DFT results

| Compound | Symmetry | System | Functional | Remark | Result | lab value |
|---|---|---|---|---|---|---|
| GaBAs₂ | R3m, no. 160 | +0.5% isotropic strain within the (10-10) plane | HSE06 | - | calculated smallest direct gap 1.053 eV | - |
| YFBr₂ | Immm, no. 71 | - | SCAN+rVV10 | - | volume 28.1 Å^3/atom | - |
| CuScSi | P-62m, no. 189 | - | SCAN | - | density of states N(E) averaged over approximately E_F ± 0.2 eV 0.173 states/eV per atom | - |
| TiCu3 | I4/mmm | on the lattice of TiAl3 | PBEsol | without LO-TO splitting | highest-frequency Γ mode without LO–TO splitting 178 1/cm | - |
| IGZO (InGaZnO₄) | R3m, no. 160 | at p = 5 GPa | GW (G0W0@r²SCAN) | - | calculated smallest direct gap 3.330 eV | InGaZnO4 (R-3m) at ambient pressure: band gap = 3.5 eV (single crystal) |
| Pd₂Nb₅Zr₃ | Amm2, no. 38 | - | r²SCAN | - | volume 18.6 Å^3/atom | - |
| AgZr₂Mg₂ | I4/mmm, no. 139 | - | HSE03 | - | calculated energy band gap 0.00 eV | - |
| cesium hexafluoroiodate(V) (CsIF₆) | R-3, no. 148 | - | LDA | - | volume 16.4 Å^3/atom | - |
| indium monoselenide (InSe) | C2/m, no. 12 | -1.5% isotropic strain within the (100) plane | r²SCAN+rVV10 | doubtful: it relaxed to a cell whose proportions differ from the given one's by over 8% | volume 26.0 Å^3/atom | - |
| ordered Hg₀.₂₅Mg₀.₇₅Te | Amm2, no. 38 | under uniaxial strain of +2% in the [001] direction, other dimensions fixed | CAM-B3LYP | - | calculated energy band gap 4.20 eV | - |
| SbGa₃N₂As₂ | P3m1, no. 156 | - | PET-MAD-S 1.6 (machine-learned potential) | - | ν_H 0.310; longitudinal wave velocity of the polycrystalline aggregate 3.809 km/s; shear sound speed (polycrystalline) 1.997 km/s; θ_D from the mean sound velocity 252.9 K | - |
| Al₃RuTa₂ | P6₃/mmc, no. 194 | - | r²SCAN | - | density of states N(E) averaged over approximately E_F ± 0.4 eV 0.602 states/eV per atom | - |
| CuAuK₂Te₂ | C2/m, no. 12 | - | r²SCAN | - | static dielectric constant 8.3 | - |
| Na2Ge2O5 | C2/m | - | BEEF-vdW | - | m_e* 0.35 m₀ | - |
| SnIn₄S₃ | I4/mmm, no. 139 | - | HSE06 | - | volume 23.5 Å^3/atom | - |
| K2LiScI3Br3 | Cm | - | PET-OMat-S (machine-learned potential) | - | ΔE_f -1.64 eV per atom | - |
| ordered Ca₂ZnSb₀.₅As₀.₅Bi | Cm, no. 8 | - | AM05 | doubtful: the gap is so narrow that the bands may be inverted | m_e* 0.30 m₀ | - |
| Rb2AgNbO4 | I-42m | - | HSE06 | - | second-order elastic constant C44 0.28 GPa | - |
| ω-niobium | P6/mmm, no. 191 | under uniaxial strain of +3% in the [1-100] direction, other dimensions fixed | r²SCAN+rVV10 | - | density of states N(E) averaged over approximately E_F ± 0.2 eV 1.004 states/eV per atom; Fermi velocity averaged over the Fermi surface 4.579 10⁵ m/s; E_strain 13.58 meV atom⁻¹; uniaxial normal stress (compression negative) 7.562 GPa | - |
| KRbLaYTe4 | P2/m | -1.6% biaxial strain in the (001) plane | PBEsol | - | volume 36.4 Å^3/atom | - |
| clausthalite (lead selenide) | - | -1.2% isotropic strain within the (110) plane | HSE12 | - | volume 28.9 Å^3/atom | unstrained PbSe (Fm-3m): volume = 28.71 Å³/atom (diffraction) |
| AlRuBiLaO₆ | R3, no. 146 | - | r²SCAN | - | density of states N(E) averaged over approximately E_F ± 0.2 eV 0.410 states/eV per atom; spin polarisation in the vicinity of the Fermi level -99.91 %; maximum local spin moment 0.652 μ_B | - |
| strontium metaniobate (SrNb₂O₆) | Pbam, no. 55 | - | BLYP | doubtful: it includes the strain energy of another functional's geometry | ΔE_f -2.89 eV per atom | - |
| laitakarite (Bi₄Se₂S) | - | at p = 1.5 GPa | r²SCAN+rVV10 | - | calculated energy band gap 0.00 eV | - |